We ran DFT-PBEsol on NaLu2NbO6 [R3] and found that its lowest zone-centre optic mode frequency (negative when imaginary) is 103.7 cm-1, its direction-averaged optical dielectric constant is 4.289, its static refractive index n(0) averaged over directions is 2.071 and its Δn (n_e − n_o) is -0.059.

When NbNi2 [Cmcm] (+1.6% biaxial strain in the (001) plane) is calculated with DFT-PBEsol, the lowest zone-centre optic mode frequency (negative when imaginary) is 83.59 cm-1.

We ran DFT-r2SCAN on Ta4AlGe [I422] and found that its c-axis resistivity scaling figure of merit (ρ_0λ) is 8.891 10⁻¹⁶ Ω m².

We ran DFT (LDA) on α-germanium monosulfide (+0.8% uniaxial strain along [001]) (remark: doubtful: it relaxed to a cell whose proportions differ from the given one's by over 8%) and found that its mean atomic volume is 19 Å3/atom. When unstrained GeS (Pnma) is measured, the volume is 20.48 Å³/atom (diffraction).

We ran AM05 on AuCd2Ga [R3m] and found that its mean atomic volume is 21 Å3/atom.

We ran HSE12s+SOC on LaCo2SiGe [I4mm] and found that its mean atomic volume is 16 Å3/atom.

We ran rMS-RPBEl on GaAl2N3 [P-3m1] and found that its calculated E_g is 3.1 eV. In the lab, GaAl2N3 (alloy, P63mc) shows a band gap of 4.87 eV (film, optical transmittance and reflectance).

When GeVCSn [Cc] (at 5 GPa) is calculated with DFT-r2SCAN, the calculated E_g is 0.0 eV.

When K2TeBr4 [I4/mmm] (on the lattice of K2TeI4) is calculated with DFT-r2SCAN, the mean nearest-neighbour (NN) spacing is 3.055 Å and the avg. 1NN shell distance (Br site) is 2.788 Å.

When lithium niobite (LiNbO2) (+3% uniaxial strain along [11-20]) is calculated with DFT-PBEsol (remark: without LO-TO splitting), the top zone-centre optical mode is 691 cm-1.

When Ti3IrCo2 [P4/mmm] is calculated with DFT-r2SCAN (remark: doubtful), the bulk modulus B_0 is 188 GPa.

We ran DFT-PBEsol on Rh3As2 [P-3m1] and found that its formation energy is -0.3 eV per atom.